DFT results

PBEsol run on hexagonal diamond Si (P63/mmc) finished: theoretical band gap Eg = 0.29 eV [lab value: band gap = 1.2 eV (4-layer polytype, optical transmission)]
PBEsol run on Cs2IrCl6 (cesium hexachloroiridate) (Fm-3m) finished: heat of formation = -1.29 eV/atom